DFT results

Compound; Symmetry; Method; Volume [Å³/atom]; measured
GeYSb3Te7; P3m1; LDA; 30.5; -
L12 Ni3Mn; Pm-3m; PET-OMat-S (machine-learned potential); 11.2; volume 11.60 Å³/atom (diffraction)